{"compound": "InSc2N3", "space_group": "I4/mmm", "method": "HSE03", "computed lowest direct bandgap [eV]": 1.444}
{"compound": "TaBa2ScO6", "space_group": "P4/mmm", "system": "P4/mmm atomic arrangement with 33% mixed pairs", "method": "DFT-r2SCAN", "energy per atom referenced to the Pmm2 atomic arrangement [meV per atom]": 0.654}
{"compound": "CuGe3Te4", "space_group": "Cmmm", "method": "DFT-PBE", "cell volume per atom [A^3/atom]": 25.2}
{"compound": "CoNi2Al2", "space_group": "I4/mmm", "method": "DFT-PBE", "density of electronic states g(E) within roughly 0.2 eV on either side of the Fermi level [states/eV per atom]": 0.524, "isotropically averaged Drude plasma energy [eV]": 4.426, "Drude ħω_p (ab-plane component) [eV]": 4.531, "intraband plasma frequency ωp (E ∥ c) [eV]": 4.210, "ρ0λ averaged over transport directions [10⁻¹⁶ Ω m²]": 11.32, "basal-plane ρλ [10⁻¹⁶ Ω m²]": 10.53}
{"compound": "Al3P2As", "space_group": "P3m1", "method": "GFN1-xTB (tight binding)", "cell volume per atom [A^3/atom]": 21.5}
{"compound": "10H-SiC", "space_group": "P3m1", "system": "+2% uniaxial strain along [0001], other dimensions held", "method": "GFN1-xTB (tight binding)", "conduction-band effective mass [m_0]": 0.60, "experiment": "unstrained SiC (α, wurtzite, P63mc): electron mass 0.6 m_e"}
{"compound": "ZnLaSbO", "space_group": "P4/nmm", "method": "DFT-PBE", "cell volume per atom [A^3/atom]": 21.8}
{"compound": "SnPtS4", "space_group": "P3m1", "method": "LDA (VWN)", "conduction-band effective mass [m_0]": 0.53}
{"compound": "cubic HfPbO3", "space_group": "Pm-3m", "method": "rVV10", "cell volume per atom [A^3/atom]": 14.4, "experiment": "HfPbO3 (Pbam): volume 14.12 Å³/atom (diffraction)"}
{"compound": "HfLi2O3", "space_group": "C2/m", "method": "GW (G0W0@PBEsol)", "computed energy gap [eV]": 6.23}
{"compound": "Ge5STe4", "space_group": "Cm", "system": "ε_biax = -1.2% in the (001) plane", "method": "PET-OMAD-S (machine-learned potential)", "cell volume per atom [A^3/atom]": 24.6}
{"compound": "SnS", "space_group": "Pnma", "system": "ε_biax = -1.6% in the (010) plane", "method": "DFT-PBEsol", "cell volume per atom [A^3/atom]": 23.0, "experiment": "unstrained SnS (Pnma): volume 24.31 Å³/atom (diffraction)"}
{"compound": "SnMn2Re", "space_group": "Fm-3m", "method": "DFT (LDA)", "remark": "doubtful", "wavenumber of the lowest-lying optical phonon at the Brillouin zone centre (negative if imaginary) [cm-1]": 91.06}
{"compound": "WS2", "system": "isolated sheet, uniaxially strained by -0.5% along a shortest lattice vector", "method": "DFT-PBE", "ionization potential (IP) [eV]": 5.72}
{"compound": "Ti2ZrHfO8", "space_group": "C222", "method": "mBJ", "remark": "doubtful", "hole eff. mass (directional harmonic avg.) [m_0]": 3.211}
{"compound": "NiCo2RuSi8", "space_group": "R3m", "system": "uniaxial strain ∥ [0001]: -2%", "method": "GFN1-xTB (tight binding)", "strain energy Es [meV per atom]": 1.738, "uniaxial stress σ (positive in tension) [GPa]": -1.952}